First-principles data

TaSi2 (space group Fddd) by GGA-PBE => lowest optical phonon at the zone centre (negative if imaginary) 139.9 cm⁻¹
PrNi6Ge6 (praseodymium nickel germanide) (space group P6/mmm) by GGA-PBE => lattice constant a 5.215 Å, lattice constant c 7.967 Å
GdCo3B2 (space group P6/mmm), -3% uniaxial strain along [0001] by GGA-PBEsol => net moment 1.16 μB/atom; vs experiment: unstrained GdCo3B2 (P6/mmm): saturation moment per atom 1.09 μB (magnetization at 4.2 K up to 7 T)
In5AlN4P2 (space group Cm) by PET-OMat-S (machine-learned potential) => shear modulus (Hill average) 43.43 GPa, Young's modulus (Hill average) 112.8 GPa, Poisson's ratio (Hill average) 0.299, Vickers hardness (empirical estimate) 6.558 GPa, longitudinal speed of sound in a polycrystal 5.230 km/s, transverse speed of sound in a polycrystal 2.800 km/s
SnSi5C3Ge3 (space group Pm) by PET-OMat-S (machine-learned potential) (remark: without LO-TO splitting) => top optical phonon 761 cm-1
CdZnSeTe (space group I-4m2) by Stillinger-Weber (force field) => energy relative to the Pmm2 order 3.628 meV/atom
Ru-Co compound Ru3Co (space group Pmm2) by GGA-PBEsol => net moment 0.08 μB/atom
Fe-Co-Ni compound Fe3Co2Ni7 (space group P-4m2) by MEAM (force field) => elastic constant C44 107.8 GPa, Poisson's ratio (Hill average) 0.296, longitudinal speed of sound in a polycrystal 6.056 km/s, transverse speed of sound in a polycrystal 3.258 km/s, elastic Debye temperature 483.3 K
Sn3Si3C4Ge2 (space group P3m1) by DFT-LDA (remark: doubtful: it includes the strain energy of another functional's geometry) => energy of formation 0.51 eV/atom
InNiO3 (indium nickel oxide) (space group P4mm), lattice parameters set to BiNiO3 values by GGA-PBE => mean distance to the nearest neighbour 1.978 Å, mean distance from the In site to its 4 nearest neighbours 2.241 Å
Zr2As3PS12 (space group Pm), [001]–[010] shear strain: +0.75% by GGA-PBE => hole mass (harmonic mean over directions) 0.900 m_e, energy relative to the unstrained cell 0.027 meV/atom, shear stress 0.042 GPa
Sn3SiC4 (space group P-43m), +1% biaxial strain in the (001) plane by RPBE => hole mass (harmonic mean over directions) 0.501 m_e, energy relative to the unstrained cell 2.369 meV/atom, mean in-plane stress, positive in tension 2.430 GPa
ZnHg6SeTe6 (space group R3m) by Stillinger-Weber (force field) => lowest optical phonon at the zone centre (negative if imaginary) 16.84 cm⁻¹
Nb2W2As3P5 (space group Cm) by PET-OMat-S (machine-learned potential) (remark: without LO-TO splitting) => top optical phonon 372 cm-1
Ba2La2MnO6 (space group I4/mmm) by MACE-MPA-0 (machine-learned potential) => volume 17.6 Å³/atom
ScCu2InO4 (scandium copper indium oxide) (space group P2/m) by vdW-DF-C09 => energy of formation -1.87 eV/atom
PbFeF4 (lead iron fluoride) (space group I4/mcm) by PBE+U => energy of formation -2.59 eV/atom
Ge2SeTe, sheet by rev-vdW-DF2 => theoretical smallest direct gap 0.687 eV
In2ScN3 (indium scandium nitride) (space group Cmc21) by PET-OMat-S+D3(BJ) (machine-learned potential) => lowest optical phonon at the zone centre (negative if imaginary) 98.44 cm⁻¹
Al6As2PSb3 (space group Cm), [100]–[010] shear strain: +2.25% by HSE06@PBE => theoretical band gap 0.99 eV
MgZn2S3 (magnesium zinc sulfide) (space group P3m1) by GW (G₀W₀@PBEsol) => theoretical band gap 3.52 eV
TiW2NbO8 (titanium tungsten niobium oxide) (space group Pmmm), +3% axial strain in the [010] direction by GGA-PBEsol => density of states within about 0.4 eV of the Fermi level 0.465 states/eV per atom, energy relative to the unstrained cell 14.73 meV/atom, uniaxial stress, positive in tension 14.61 GPa
Ge3Si (space group C2/m) by GW (G₀W₀@PBE) => theoretical smallest direct gap 1.049 eV
Zr2W3N5 (zirconium tungsten nitride) (space group R-3m) by PET-OMat-S (machine-learned potential) (remark: without LO-TO splitting) => top optical phonon 538 cm-1
InTlAsBr (space group Fmmm), (001) plane strained biaxially by -1.5% by GGA-PBE => longest distance from In to its first shell of neighbours 3.027 Å, strain normal to the (001) plane 1.438 %
Re2MoO9 (rhenium molybdenum oxide) (space group P4/mmm), (110) plane strained biaxially by +4.5% by DFT-LDA => density of states within about 0.4 eV of the Fermi level 0.186 states/eV per atom, mean in-plane stress, positive in tension 17.10 GPa
SnIn2SiO7 (space group Cm) by GGA-PBEsol => energy of formation -1.95 eV/atom
δ-tungsten monocarbide by DFT-LDA => density 15.94 g/cm³, mean distance to the nearest neighbour 2.185 Å, lattice constant a 2.891 Å, lattice constant c 2.819 Å, mean distance from the C site to its 6 nearest neighbours 2.185 Å; vs experiment: density 15.6 g/cm³ (hexagonal), a = 2.906, c = 2.838 Å (300 K, diffraction)
SbNbO4 (space group P21/c), started as P21/c by GLLB-SC => theoretical band gap 3.66 eV; vs experiment: SbNbO4 (Pna21): band gap 3.1 eV (powder)
Co2Ni3Si10 (cobalt nickel silicide) (space group Immm), [100]–[001] shear strain: +1.5% by GGA-PBE => density of states within about 0.4 eV of the Fermi level 0.186 states/eV per atom, energy relative to the unstrained cell 0.424 meV/atom, shear stress 0.700 GPa
4H-gold, +1.5% strain along the [0001] axis, no transverse cell relaxation by RPBE => mean Fermi velocity 13.40 10⁵ m/s
Sn2STe (space group P4/mmm) by GGA-PBE => density 5.658 g/cm³, mean distance to the nearest neighbour 3.076 Å, lattice constant a 4.350 Å, lattice constant c 6.159 Å, mean distance from the Sn site to its 6 nearest neighbours 3.077 Å